{"formula": "CoPt3O6 (cobalt platinum oxide)", "sg": "Cmmm, No. 65", "xc": "r2SCAN+U", "maximum magnetic moment on an individual atom [μB]": 2.66, "magnetization [T]": 0.00, "energy change from FM to the most stable non-FM ordering [meV per magnetic atom]": -4}
{"formula": "EuSO4", "sg": "I-42m, No. 121", "xc": "r2SCANh", "r2SCANh band gap [eV]": 2.74, "Eg,dir − Eg (r2SCANh) [eV]": 0.06}
{"formula": "calcite-type MgCO3", "experimental value": "volume 9.29 Å³/atom (diffraction), bulk modulus 103 GPa (calcite structure, powder, 300 K, high-pressure synchrotron XRD)", "xc": "AFQMC on the volume (with the RPA's size correction and r2SCAN+rVV10's curve)", "AFQMC atomic volume [Å^3/atom]": 9.27, "B0 (AFQMC) [GPa]": 116}
{"formula": "PbVF7 (lead vanadium fluoride)", "sg": "Pm, No. 6", "xc": "r2SCAN+U", "calculated minimum direct band gap [eV]": 1.57}
{"formula": "Eu3SnI8 (europium tin iodide)", "sg": "Pm, No. 6", "xc": "r2SCAN+rVV10", "formation energy from the elements [eV atom⁻¹]": -1.49}
{"formula": "AlSiCN", "sg": "P3m1, No. 156", "xc": "DFT-r2SCAN", "energy relative to the most stable decomposition products [meV per atom]": 31}
{"formula": "FeV2Se4", "sg": "I41md", "xc": "r2SCAN+rVV10", "calculated band-gap energy [eV]": 0.22}
{"formula": "Ti2OsPd intermetallic", "sg": "P4/mmm, No. 123", "xc": "DFT-PBE", "volume per atom [Å^3/atom]": 15.4}
{"formula": "MgIn2Se4 (magnesium indium selenide)", "sg": "R-3m, No. 166", "xc": "DFT-r2SCAN", "formation energy from the elements [eV atom⁻¹]": -0.93}
{"formula": "HfSe2S", "sg": "P21/m, No. 11", "xc": "r2SCAN with spin-orbit coupling", "energy separation between the valence-band maximum and the split-off band in r2SCAN [eV]": 0.156, "r2SCAN spin splitting at the valence band maximum [meV]": 0.000, "αR (VBM, r2SCAN) [eV Å]": 0.00, "conduction-band-edge spin splitting calculated with r²SCAN [meV]": 0.000, "Rashba parameter at the conduction band minimum (r2SCAN) [eV Å]": 0.00}
{"formula": "1T-Li2NiO2", "xc": "DFT-r2SCAN", "calculated band-gap energy [eV]": 2.95}
{"formula": "Co4Be3As (cobalt beryllium arsenide)", "sg": "Cmmm, No. 65", "xc": "DFT-r2SCAN", "net magnetic moment μ [μB per atom]": 0.00}
{"formula": "FeCoAs2 (iron cobalt arsenide)", "sg": "Pmc21, No. 26", "xc": "DFT-r2SCAN", "transport spin polarization for the optimal current direction [%]": 0.0, "largest altermagnetic splitting between spin-up and spin-down bands [eV]": 0.00, "mean altermagnetic spin-splitting energy ⟨ΔE⟩ [eV]": 0.000, "energy of the lowest non-altermagnetic order relative to the lowest altermagnetic order [meV per magnetic atom]": -20.0}
{"formula": "Rb3AuO (rubidium gold oxide)", "sg": "Cmcm, No. 63", "case": "without spin polarization", "xc": "DFT-r2SCAN", "formation energy from the elements [eV atom⁻¹]": -0.76}
{"formula": "BaFeGaSe4 (barium iron gallium selenide)", "sg": "P1, No. 1", "xc": "r2SCAN+rVV10", "maximum magnetic moment on an individual atom [μB]": 3.48, "magnetization [T]": 0.00}
{"formula": "SnO2", "sg": "P-3m1", "experimental value": "SnO2 (rutile, P42/mnm): electronic permittivity 3.9", "xc": "DFT-r2SCAN", "optical dielectric constant calculated with r2SCAN": 3.73}
{"formula": "KMnVO4 (potassium manganese vanadium oxide)", "sg": "P321, No. 150", "xc": "r2SCAN+U", "maximum magnetic moment on an individual atom [μB]": 3.97, "magnetization [T]": 0.00, "energy change from FM to the most stable non-FM ordering [meV per magnetic atom]": -6}
{"formula": "VF4 (vanadium fluoride)", "sg": "I41md, No. 109", "xc": "r2SCAN+U", "net magnetic moment μ [μB per atom]": 0.20}
{"formula": "NaSbTe2", "sg": "Cc, No. 9", "experimental value": "NaSbTe2 (cubic, Fm-3m): density 5.24 g/cm³ (calculated from lattice parameters; quenched, metastable)", "xc": "DFT-r2SCAN", "crystal density [g/cm3]": 4.86, "energy relative to the most stable decomposition products [meV per atom]": 12, "cohesive energy per atom [eV atom⁻¹]": 2.57}
{"formula": "ScMn6Al2Ge4 (scandium manganese aluminum germanide)", "sg": "P6/mmm, No. 191", "xc": "DFT-r2SCAN", "maximum magnetic moment on an individual atom [μB]": 3.11, "magnetization [T]": 0.00, "spin polarization ratio at the Fermi energy (absolute value) [%]": 0.0, "energy change from FM to the most stable non-FM ordering [meV per magnetic atom]": -4.8}
{"formula": "BaPdS2 (barium palladium sulfide)", "sg": "Cmcm, No. 63", "xc": "DFT-HSE06", "calculated minimum direct band gap [eV]": 1.15}
{"formula": "CsBi(SO4)2", "sg": "P321, No. 150", "xc": "r2SCAN+rVV10", "formation energy from the elements [eV atom⁻¹]": -1.69}
{"formula": "KEuO2 (potassium europium oxide)", "sg": "I-42d, No. 122", "xc": "DFT-PBE", "maximum magnetic moment on an individual atom [μB]": 5.92, "magnetization [T]": 0.81, "spin polarization ratio at the Fermi energy (absolute value) [%]": 100, "energy change from FM to the most stable non-FM ordering [meV per magnetic atom]": 23}
{"formula": "Cs2AgInBr6 (cesium silver indium bromide)", "sg": "P-3m1, No. 164", "experimental value": "Cs2AgInBr6 (Fm-3m): optical gap 2.36 eV (powder, diffuse reflectance)", "xc": "HSEsol", "calculated band-gap energy [eV]": 2.91}
{"formula": "SrCaSi2N4", "sg": "P2221, No. 17", "xc": "DFT-r2SCAN", "volume per atom [Å^3/atom]": 12.6}
{"formula": "Ca6MgHg2", "sg": "P-62m", "xc": "DFT-r2SCAN", "net magnetic moment μ [μB per atom]": 0.00}
{"formula": "BaCuSF", "sg": "P4/nmm, No. 129", "xc": "DFT-r2SCAN", "crystal density [g/cm3]": 5.51, "energy relative to the most stable decomposition products [meV per atom]": -11, "cohesive energy per atom [eV atom⁻¹]": 4.72}
{"formula": "PdRhSe2I2", "sg": "C2/m, No. 12", "xc": "rev-vdW-DF2", "formation energy from the elements [eV atom⁻¹]": -0.29}
{"formula": "Ba3Cu2Cd2Sb4 (barium copper cadmium antimonide)", "sg": "P-3m1, No. 164", "xc": "DFT-HSE06", "calculated band-gap energy [eV]": 0.64}
{"formula": "Sb2S3", "sg": "Cm, No. 8", "experimental value": "Sb2S3 (orthorhombic stibnite, Pnma): band gap 1.7 eV (single crystal, optical absorption)", "xc": "DFT-HSE06", "calculated band-gap energy [eV]": 1.25}
{"formula": "GeTe", "sg": "P-43m", "experimental value": "GeTe (Fm-3m): volume 26.81 Å³/atom (diffraction)", "xc": "r2SCAN+D4", "volume per atom [Å^3/atom]": 26.2}
{"formula": "CoIr4Al5 intermetallic", "sg": "R-3m, No. 166", "xc": "DFT-r2SCAN", "formation energy from the elements [eV atom⁻¹]": -0.95}